First-principles data

With r2SCAN-L, we obtain for Ru₂ZnAl₃ (Cmmm) (same cell size and shape as Ru₂AuAl₃) a N(E) within ~0.2 eV of E_F of 0.375 states/eV per atom.
Calculations on Mg₂Sc₃AlO₈ (R-3m) with HISS yield a calculated E_g^dir of 7.047 eV.
With HSE06, we obtain for La3P2Te (Immm) a volume of 29.5 Å³ per atom.
With AM05, we obtain for Mn₂W (C2/m) a N(E) within ~0.2 eV of E_F of 1.110 states/eV per atom, a DOS spin polarization near E_F of 46.84 % and a largest single-site spin moment (m_max) of 1.824 μ_B.
Calculations on θ-Al2Cu (I4/mcm) with r2SCAN yield a N(E) within ~0.2 eV of E_F of 0.317 states/eV per atom.
With SOGGA, we obtain for CuIrGeS₄ (Imma) an orientationally averaged effective hole mass (harmonic average) of 0.524 m_e.
Calculations on ordered InAs₀.₈P₀.₂ (Imm2) with HSE06 yield a formation energy from the elements of -0.35 eV per atom.
With PBEsol, we obtain for AuAgIn₄ (P2/m) (same cell size and shape as AuAgSn₄) a calculated energy gap of 0.00 eV.
With PBEsol+DMFT, we obtain for CuGa2S4 (I-4) a calculated energy gap of 0.00 eV.
With rVV10, we obtain for Na2AcYTe4 (P2/m) (remark: doubtful) an electron band mass of 0.46 m_e.
With PBEsol, we obtain for Ti₄AgC₂Sb (P-6m2) a formation energy from the elements of -0.64 eV per atom.
Calculations on ordered In₀.₈Ga₀.₂N (Imm2) with PET-OMAD-S+D3(BJ) (machine-learned potential) yield a Debye temperature from elastic constants of 390.4 K.
With r2SCAN+D3(BJ), we obtain for CsTiO₆Cl (P312) a formation energy from the elements of -1.08 eV per atom.
With r2SCAN, we obtain for Zr₂PtNiGe₂ (P-4m2) an orientationally averaged effective hole mass (harmonic average) of 0.454 m_e.
Calculations on RbCaBr3 (Pm-3m) with PET-MAD-S 1.6 (machine-learned potential) yield a lowest Γ-point phonon frequency excluding acoustic modes (imaginary reported as negative) of 19.51 cm^-1.
Calculations on MgCd₅S₃Se₃ (P3m1) with PET-MAD-S 1.6+D3(BJ) (machine-learned potential) yield a volume of 26.2 Å³ per atom.
Calculations on defect stannite zinc indium selenide with r2SCAN yield a unit-cell edge length a of 5.809 Å, a c-axis length of 11.44 Å, a ρ of 5.256 g/cm^3, a mean distance to the closest neighbouring atom of 2.509 Å and a mean In–neighbor distance (4 nearest neighbors) of 2.607 Å. In experiments on it, a = 5.71, c = 11.449 Å (defect zincblende, MgIn2Te4 type). In experiments on ZnIn2Se4 (defect chalcopyrite, I-4), the density is 5.44 g/cm³.
Calculations on CdCN₂ (cadmium cyanamide) (R-3m) (+4.5% shear, axes [0001] and [11-20]) with PET-OMat-S (machine-learned potential) yield a strain energy E_s of 1.502 meV atom⁻¹ and a shear stress τ of 0.736 GPa.
Calculations on Ni5Al (Cmmm) (-4.5% uniaxial strain along [001]) with MACE-MPA-0 (machine-learned potential) yield a volume of 11.1 Å³ per atom.
Calculations on W₂RuAg (Cmmm) with PET-OMAD-S (machine-learned potential) yield a G_Hill of 103.9 GPa, a Young's modulus (Voigt–Reuss–Hill average) of 276.6 GPa, a Hill-averaged Poisson ratio of 0.331, a polycrystalline longitudinal elastic wave velocity v_l of 5.088 km s⁻¹, a transverse elastic wave velocity in the polycrystal of 2.557 km s⁻¹ and a Debye temperature from elastic constants of 345.7 K.
With B3LYP, we obtain for ScBiO₄ (Cmmm) a calculated energy gap of 1.99 eV.
With PBEsol, we obtain for Cs₂Y₂CaMgSe₆ (Amm2) a lowest Γ-point phonon frequency excluding acoustic modes (imaginary reported as negative) of 21.67 cm^-1, an ε_∞ (isotropic average) of 5.150 and a zero-frequency electronic refractive index (directional average) of 2.269.
Calculations on TiVWN₃ (P-6) with MACE-MPA-0 (machine-learned potential) yield a volume of 9.5 Å³ per atom.
With HSE06, we obtain for CaNbB4 (P6/mmm) a calculated energy gap of 0.00 eV.
Calculations on Cu₅Sn (R32) with HSEsol yield a N(E) within ~0.2 eV of E_F of 0.214 states/eV per atom.
With LDA, we obtain for TiVGe (P4/nmm) (+1.2% shear strain between [001] and [110]) a N(E) within ~0.2 eV of E_F of 0.565 states/eV per atom.
With DD-r2SCANH, we obtain for MgS (P42/mnm) (at 2 GPa) a calculated energy gap of 5.70 eV.
With LDA, we obtain for YIn3Sc4Te4 (I4mm) a calculated energy gap of 0.00 eV.
With r2SCAN, we obtain for ordered Zn₀.₅Cd₀.₅P₂ (Pc) a volume of 21.4 Å³ per atom.
With r2SCAN, we obtain for BeCdSe2 (Cm) a lowest Γ-point phonon frequency excluding acoustic modes (imaginary reported as negative) of 39.67 cm^-1, an ε_∞ (isotropic average) of 6.150 and a zero-frequency electronic refractive index (directional average) of 2.480.
Calculations on CuInW₂O₈ (C2/c) with PBEsol yield a volume of 11.5 Å³ per atom. Experiment gives it a volume of 11.68 Å³/atom (diffraction).
Calculations on HfAlC₂ (P4/mmm) (-2.4% uniaxial strain parallel to [001]) with r2SCAN yield a lowest Γ-point phonon frequency excluding acoustic modes (imaginary reported as negative) of 196.4 cm^-1.